HSE06 hybrid DFT run on ZnAl2Te4 (C2221) finished: calculated bandgap = 2.17 eV
r2SCAN meta-GGA run on CaEu2SnS4 (Cmmm, No. 65) finished: mass density = 4.91 g cm⁻³, decomposition energy ΔE_d (compound minus competing phases) = 55 meV per atom, E_coh = 4.60 eV/atom
GW (G0W0 from r²SCAN) run on Hf7Ge3O20 (C2, No. 5), start: r²SCAN finished: calculated bandgap = 6.34 eV
r2SCAN meta-GGA run on U2GeAsTe2 (P42/mmc) (remark: the magnetic order is undecided) finished: maximum local magnetic moment = 2.29 Bohr magnetons, magnetisation μ_0M = 0.36 T, magnitude of the spin polarization at the Fermi level = 78 %, energetic preference for ferromagnetism over the lowest-lying alternative ordering = 4 meV per magnetic atom
r2SCAN meta-GGA run on Li3Ni2CuSi2 (P-4m2, No. 115) finished: volume = 11.1 Å^3/atom
r²SCANh run on CaCo4O5 (Pbcn, No. 60) finished: calculated minimum direct energy gap = 1.84 eV, mass density = 4.70 g cm⁻³
r2SCAN meta-GGA run on VPdAs (P4/nmm, No. 129) finished: volume = 15.6 Å^3/atom
r²SCAN+U run on CrWO3F3 (P1) finished: calculated minimum direct energy gap = 2.92 eV
r2SCAN meta-GGA run on GdAlF6 (Fm-3m, No. 225) finished: maximum local magnetic moment = 6.84 Bohr magnetons, magnetisation μ_0M = 0.63 T, energetic preference for ferromagnetism over the lowest-lying alternative ordering = 0.0 meV per magnetic atom
r2SCAN meta-GGA run on Cs2LiInF6 (R-3m, No. 166) finished: volume = 16.9 Å^3/atom
GGA-PBE run on RbICl (C2/m, No. 12) finished: calculated bandgap = 2.24 eV
r²SCAN+U run on LiCo2O4 (P2/c) finished: mass density = 4.74 g cm⁻³, decomposition energy ΔE_d (compound minus competing phases) = 55 meV per atom
r²SCAN+rVV10 run on Mo2(OH)Cl5 (Pm, No. 6) finished: volume = 20.9 Å^3/atom
r²SCAN+U run on Fe2V4O13 (P4/mmm, No. 123) finished: formation enthalpy = -2.10 eV/atom
r2SCAN meta-GGA run on LaPd2Be (Cmcm, No. 63) finished: volume = 18.2 Å^3/atom
GGA-PBE run on Be7Se2Br10 (C222, No. 21) finished: net spin moment = 0.00 Bohr magnetons per atom
r²SCAN+U run on PbFe2O4 (R3, No. 146) finished: formation enthalpy = -1.51 eV/atom
r2SCAN meta-GGA run on Mn2Ir (Cmcm, No. 63) finished: formation enthalpy = -0.41 eV/atom
r2SCAN meta-GGA run on SiPN3 (P21, No. 4) finished: net spin moment = 0.00 Bohr magnetons per atom
r2SCAN meta-GGA run on CsTeF7 (R3, No. 146) finished: mass density = 4.28 g cm⁻³, decomposition energy ΔE_d (compound minus competing phases) = -49 meV per atom, E_coh = 3.40 eV/atom
r2SCAN meta-GGA run on SrFeNiAs2 (I-4m2, No. 119) finished: mass density = 6.16 g cm⁻³, decomposition energy ΔE_d (compound minus competing phases) = -1 meV per atom, E_coh = 4.06 eV/atom, density of states at the Fermi energy = 0.47 per eV per atom
r2SCAN meta-GGA run on CrV(BO3)2 (R-3, No. 148) finished: formation enthalpy = -2.58 eV/atom
r²SCAN linear response, Monte Carlo run on Sr4ZrRu3O12 (P21/c, No. 14), transition: Curie finished: linear-response Curie temperature T_C = 436 K
GGA-PBE run on HoRh3B (Pm-3m) finished: volume = 14.7 Å^3/atom; vs experimental value: volume 14.30 Å³/atom (diffraction)
r2SCAN meta-GGA run on Na2Mn5As4 (R-3m, No. 166) finished: formation enthalpy = -0.46 eV/atom
r²SCAN+rVV10 run on IrTeI (Pnma) finished: formation enthalpy = -0.21 eV/atom
r2SCAN meta-GGA run on LiTaPd2 (C2/m, No. 12) finished: net spin moment = 0.00 Bohr magnetons per atom
r²SCAN+U run on La4CuCoO8 (C2/m, No. 12) (remark: the magnetic order is undecided) finished: maximum local magnetic moment = 2.41 Bohr magnetons, magnetisation μ_0M = 0.00 T, energetic preference for ferromagnetism over the lowest-lying alternative ordering = 0.0 meV per magnetic atom
r²SCAN+U run on HeCoF3 (I4/mcm, No. 140) finished: volume = 11.1 Å^3/atom
HSE06 hybrid DFT run on MgZnPt2O6 (R3, No. 146) finished: calculated minimum direct energy gap = 3.72 eV
r²SCAN+rVV10 run on Sr2Sc2S5 (Cmcm) finished: volume = 23.0 Å^3/atom
r²SCAN+U run on Sr5Ni3O12 (P-1, No. 2) (remark: the magnetic order is undecided) finished: net spin moment = 0.00 Bohr magnetons per atom